Computed values

We ran DFT (PBEsol) on MnFe (P6̄m2) (remark: without LO-TO splitting) and found that its top zone-centre optical mode is 275 cm⁻¹.

When InYO₃ (P3m1) is calculated with DFT (PBEsol) (remark: without LO-TO splitting), the top zone-centre optical mode is 501 cm⁻¹. Measurements on InYO3 (P63cm) find a highest zone-centre phonon of 611 cm⁻¹ (powder, 295 K, Raman).

When a 2D form of WMoS₄ is calculated with optB88-vdW (remark: without LO-TO splitting), the top zone-centre optical mode is 443 cm⁻¹.

We ran PET-OMat-S (machine-learned potential) on TaNbC (P3̄m1) (-0.75% biaxial strain in the (11-20) plane) (remark: without LO-TO splitting) and found that its top zone-centre optical mode is 634 cm⁻¹.